{"compound": "ZnCd₂Se₃", "space_group": "Cc", "observed": "ZnCd2Se3 (alloy, P63mc): band gap = 1.99 eV (295 K, photoluminescence)", "method": "HSE", "calculated lowest direct bandgap [eV]": 1.750}
{"compound": "Ba₂Lu₂O₅", "space_group": "Ima2", "method": "r²SCAN", "formation enthalpy [eV/atom]": -3.38}
{"compound": "Cd3Mn3Se4Te2", "space_group": "P3m1", "method": "DFT-LDA", "remark": "not the ground state; doubtful: it includes the strain energy of another functional's geometry", "formation enthalpy [eV/atom]": -0.08}
{"compound": "W₂TaB₂", "space_group": "P4/mbm", "method": "HSE", "formation enthalpy [eV/atom]": -0.42}
{"compound": "SnPtS₂Se₂", "space_group": "Imm2", "method": "GGA-PBEsol", "volume [Å^3/atom]": 23.4}
{"compound": "Ni₄In₅Sn₃", "space_group": "P4̄3m", "method": "r²SCAN", "remark": "doubtful", "mixing energy relative to NiSn₂ and NiIn₂ in the Fm3̄m structure [meV per atom]": -28.65}
{"compound": "L21 TaFe₂Al", "system": "under 4 GPa", "method": "LC-ωPBE", "volume [Å^3/atom]": 12.0}
{"compound": "Ti₄BO", "space_group": "P2/m", "method": "r²SCAN", "formation enthalpy [eV/atom]": -1.17}
{"compound": "Pd₂CdZn₆", "space_group": "P6̄2m", "method": "rev-vdW-DF2", "formation enthalpy [eV/atom]": -0.18}
{"compound": "Ba₂OS", "space_group": "R3̄m", "method": "r2SCAN+D3(BJ)", "calculated energy gap [eV]": 2.34}
{"compound": "Zr₃N₂S", "space_group": "P6₃/mmc", "method": "OFR2", "remark": "doubtful: it includes the strain energy of another functional's geometry", "formation enthalpy [eV/atom]": -1.88}
{"compound": "InGaPSb", "space_group": "Pmm2", "method": "CHGNet 0.3.0 (machine-learned potential)", "remark": "doubtful: it relaxed to a cell whose proportions differ from the given one's by over 8%; without LO-TO splitting", "maximum zone-center phonon frequency (no LO-TO splitting) [cm^-1]": 236}